Simulation summary

According to HSE06 hybrid DFT, Ir2PtCu in P4/mmm has a formation energy of 0.22 eV atom⁻¹. At the SevenNet-l3i5+D3(BJ) (machine-learned potential) level, C5H8BrIN2OSe in P-1 shows a Hill-averaged shear modulus G_H of 5.01 GPa, a Young's modulus (Voigt–Reuss–Hill average) of 13.37 GPa and a VRH Poisson's ratio of 0.335. At the LDA (VWN) level, Ni2In3 in P-3m1 (ε_[0001] = +1.2%, uniaxial) shows a density of states N(E) averaged over approximately E_F ± 0.2 eV of 0.333 states/eV per atom. According to HSE06 hybrid DFT, chalcopyrite copper gallium selenide (-1.6% (110) biaxial strain) has a computed direct band gap of 1.496 eV, a median optical transition energy E_med of 5.994 eV, an elastic strain energy of 4.510 meV atom⁻¹ and a ⟨σ_∥⟩ (tension positive) of -2.145 GPa. As measured, unstrained CuGaSe2 (I-42d) has a band gap of 1.7 eV (experimental value quoted from Samanta). At the HSE06 hybrid DFT level, Li10SiP2Se12 in P42mc (ε_[100] = -0.5%, uniaxial) (remark: doubtful) shows a hole effective mass m_h* harmonically averaged over directions of 2.859 m_0. According to GGA-PBEsol, ReCoGe in P-62m (in the unit cell of MnCoGe) has a net spin moment of 0.11 Bohr magnetons per atom. According to PET-OMat-S (machine-learned potential), FePt4Pd4 in I4/mmm has an incompressibility of 160 GPa. At the r2SCAN meta-GGA level, anatase (titania) (ε_[100] = -1%, uniaxial) shows a photon energy at which the absorption coefficient reaches 10 μm⁻¹ of 3.393 eV, a refractive index at 589 nm of 2.631, an extinction coefficient at 589 nm of 0.000 and a refractive index at 193 nm of 1.899. Experiment gives unstrained TiO2 (anatase, I41/amd) a refractive index of 2.5 (rounded value). At the PBEsol+U level, Sr2YFeO6 in Fm-3m shows a net spin moment of 0.30 Bohr magnetons per atom. According to HSE06+D3(BJ), C4H4TlI3N2 in P-1 (ε_[010] = -0.75%, uniaxial) has a cell volume per atom of 19.9 Å³ per atom. At the HSE06 hybrid DFT level, KCrS2O8 in P-3 shows a largest single-site spin moment (m_max) of 2.849 μ_B. At the SevenNet-0 (machine-learned potential) level, Si4CSn3 in R3m shows an incompressibility of 55 GPa. At the GGA-PBEsol level, MnFeCo3PtNi2 in P2/m (+2.4% (001) biaxial strain) shows a cell volume per atom of 11.7 Å³ per atom. According to PBEsol+DMFT, Ba4Cu2S5O in C2/m has a largest paramagnetic-state d-shell local moment at long times of 0.011 μ_B and a largest instantaneous d-shell magnetic moment of 0.499 μ_B. At the HSE12s level, CoRuAg16 in C2/m shows a computed energy band gap of 0.00 eV. According to SevenNet-0 (machine-learned potential), NaAgF2 in Pmma has an incompressibility of 43 GPa. At the GGA-PBEsol level, Hg2Zn5S7 in I-4m2 shows a cell volume per atom of 20.8 Å³ per atom. At the WC level, Lu3PdNi2 in P4/mmm (+1% (100) biaxial strain) shows a density of states N(E) averaged over approximately E_F ± 0.2 eV of 0.625 states/eV per atom. At the HSE06 hybrid DFT level, SrPdBr6 in R-3 shows a computed energy band gap of 1.87 eV. According to GGA-PBEsol, Pd3Pt3Si8 in P2/m (in the unit cell of Pd3Pt3Ge8) has a density of states N(E) averaged over approximately E_F ± 0.4 eV of 0.368 states/eV per atom. At the SCAN0 level, Gd2CN2O2 in P-3m1 shows a net spin moment of 2.00 Bohr magnetons per atom. At the HSE06 hybrid DFT level, VMn2 in Fd-3m shows a computed energy band gap of 0.00 eV. At the r2SCAN meta-GGA level, Mn2ZnGa in P4/mmm shows a cell volume per atom of 13.8 Å³ per atom. At the HSE06+D3 level, TeSO4 in C2/c shows a computed direct band gap of 4.041 eV and a hole effective mass m_h* harmonically averaged over directions of 2.295 m_0. According to DFT-LDA, a freestanding sheet of GeSeTe (in the unit cell of PtSeTe) (remark: doubtful: a control may not isolate what it is meant to, or may not be quite as described) has a density of states N(E) averaged over approximately E_F ± 0.2 eV of 0.796 states/eV per atom. According to r2SCAN meta-GGA, Fe3Al2Ga in P-3m1 (remark: doubtful) has a lowest zone-center optical phonon frequency (negative if imaginary) of 78.05 cm^-1. According to N12, PbGeSeO6 in P312 (+0.75% uniaxial strain along [0001]) has a computed energy band gap of 1.91 eV. According to PET-MAD-S 1.6 (machine-learned potential), NbAuIn in P63/mmc has a lowest zone-center optical phonon frequency (negative if imaginary) of 46.27 cm^-1. At the DFT-LDA level, aluminum diboride (AlB2) in P6/mmm (+2.4% shear, axes [11-20] and [1-100]) shows a density of states N(E) averaged over approximately E_F ± 0.2 eV of 0.121 states/eV per atom, an elastic strain energy of 3.755 meV atom⁻¹ and a shear stress τ of 6.016 GPa. At the SCAN+rVV10 level, oxygen (O) in P41212 (at a pressure of 4 GPa) shows a cell volume per atom of 12.6 Å³ per atom. At the MACE-MPA-0+D3(BJ) (machine-learned potential) level, Li9NTe3 in Pm-3m shows a v_L (polycrystal) of 4.807 km/s, a shear sound speed (polycrystalline) of 2.973 km/s and an elastic Debye temperature θ_D of 386.9 K. According to GGA-PBEsol, LaMnGe in P4/nmm (-2% uniaxial strain along [001]) has a density of states N(E) averaged over approximately E_F ± 0.2 eV of 0.863 states/eV per atom, a spin polarization near E_F of -72.41 %, a largest single-site spin moment (m_max) of 1.939 μ_B, a MAE per atom (> 0 for easy axis) of 0.229 meV atom⁻¹, a K_MCA (> 0 for an easy axis) of 1.810 MJ/m³ and an orbital magnetic moment of the most magnetic element of 0.016 μ_B. As measured, unstrained LaMnGe (P4/nmm) has an ordered moment of 3.58 μB (for Mn, 2 K, neutron powder diffraction).